enstatite (MgSiO₃) / a hybrid's calculation of manganese's light (HSE06 ΔSCF on r2SCAN+U's structure, scaled to measurement) / Mn²⁺ emission energy: 1.839 eV
Sc₅Se₃ in Pnma / r²SCAN / ΔE_f: -1.2 eV atom⁻¹
HfCu₂ in P6/mmm / r²SCAN / G: 56 GPa / E-modulus: 149 GPa
Hg₂ZnS₃ in Cc / the study of doping limits (r2SCAN+rVV10, against HSE06's band edges) / E_C − E_F at the n-type doping limit: -0.44 eV / p-type pinning level E_pin − E_VBM: 0.07 eV
CdBe₄Te₅ in I4̄m2, point defect Ag_Cd / r2SCAN+rVV10, against HSE06's band edges / defect acceptor level above the valence band edge: 0.26 eV / energy separation between the deepest defect level and the nearest band edge: 0.26 eV
La₈V₇WO₃₂ in P1 / GGA-PBEsol (remark: the magnetic order is undecided) / magnetization M: 0.0 μB per atom
(100)-oriented Pb₂Ti₃O₈ surface in C2/m / the study of adsorption in HSE06+D4 (starting from r2SCAN's structures) / adsorption energy of hydrogen from HSE06 with the D4 dispersion correction: 0.36 eV
double perovskite Sr₂YTaO₆ / the study of doping limits (r2SCAN, against HSE06's band edges) / p-type pinning level E_pin − E_VBM: 1.51 eV
SnS₂ in Fd3̄m, point defect Sc_Sn / the study of a defect (r2SCAN, against HSE06's band edges) / defect formation enthalpy at mid-gap E_F under the growth conditions most favourable to the defect: 1.03 eV
Sr16CaZn7P16 in P1 / HSEsol / calculated band gap with SOC: 1.57 eV / ρ: 3.95 g/cc / E_hull (compound itself excluded from the hull): 14 meV atom⁻¹
Sr₂H₃I in P3̄m1 / HSE / calculated band gap: 3.0 eV
trirutile-type NiTa₂O₆, neutral point defect Va_O, O-rich / r²SCAN / defect formation energy: 6.1 eV
TlPO₃ in P4̄2₁c / HSE / calculated band gap: 4.5 eV
CuMg₂GaSe₄ in I4̄2m / r²SCAN / ΔE_f: -1.0 eV atom⁻¹
La₂Al₁₇ in R3̄m / r2SCAN+rVV10 / Wulff shape elongation: 1 / flatness of the Wulff construction: 1.008 / fraction of the Wulff shape covered by the predominant {hkl} family: 20 % / area-weighted mean surface energy from the Wulff construction: 1.07 J/m² / formation energy of a 5 nm nanoparticle: -0.031 eV atom⁻¹ / ECS sphericity: 0.98
(001)-oriented Zr₃Ge surface in P4₂/n / r2SCAN+rVV10 / work function: 3.9 eV
MnRh4Ge2 in R-3m / r²SCAN / magnetization M: 0.0 μB per atom
Al₇ZrTi₈N₁₆ in P1̄ / r²SCAN / ρ: 5.01 g/cc / E_hull (compound itself excluded from the hull): 223 meV atom⁻¹ / crystal binding energy relative to isolated atoms: 6.11 eV atom⁻¹ / density of states at the Fermi level: 0.33 per eV per atom
Fe6AlGe in P4/mmm / r²SCAN / G: 66 GPa / E-modulus: 175 GPa
CaZr₂Rh₃ in P4/mmm / r²SCAN / G: 44 GPa / E-modulus: 117 GPa
MgIrIn in Pmmm, (101) surface / r²SCAN / surface energy γ: 1.3 J/m²
In7GaP8 in F-43m, (110) surface / band alignment in G0W0 (on r2SCAN's bands) / G₀W₀ ionisation potential (IP): 6.01 eV / depth of the G0W0 quasiparticle conduction band edge below the vacuum level: 4.55 eV / E_CBM − E(H⁺/H₂) at pH 7 (G0W0, vacuum energy scale): -0.53 eV / depth of the G₀W₀ valence band maximum below the water oxidation level at pH 7: 0.76 eV / G₀W₀ minimum band-edge margin for overall water splitting at neutral pH on the lowest-energy surface: -0.53 eV
Mg₂VN₃ in Cmc2₁ / HSE06 with spin-orbit coupling where it matters, over all directions / electron effective mass: 1.27 mₑ
Ho₁₂Si₅S₂₈ in P1 / r²SCAN / electron effective mass: 1.93 mₑ
(010)-oriented KCdGeAs₂ surface in P1̄ / r²SCAN / surface energy γ: 0.3 J/m²
(111)-oriented La₄Pd₃Cu surface in Pmm2 / DFT-LDA / surface energy γ: 1.0 J/m²
Mn4FeGe in Cmmm, (010) surface / RPBE (remark: on the Mn side of (010), with the saddle 0.72 eV below the gas) / dissociative adsorption barrier of gas-phase CO (RPBE): 0.00 eV
Dy₃₀O₄₃(SO₂) in P1̄, no spin / r²SCAN / V/N: 14 A^3/atom
Gd₂₄ScGa₇O₄₈ in Cm / HSE / calculated band gap: 5.3 eV
ZrCo2Si2 in I4/mmm / r²SCAN / V/N: 13 A^3/atom
(101)-oriented LaPd₂Al₂ surface in P4/nmm / r2SCAN+rVV10 / work function: 3.2 eV
Cd3Zn2TeSe4 in Cm, (100) surface / r2SCAN+rVV10 / semilocal IP: 5.71 eV / semilocal electron affinity χ = E_vac − E_C: 4.59 eV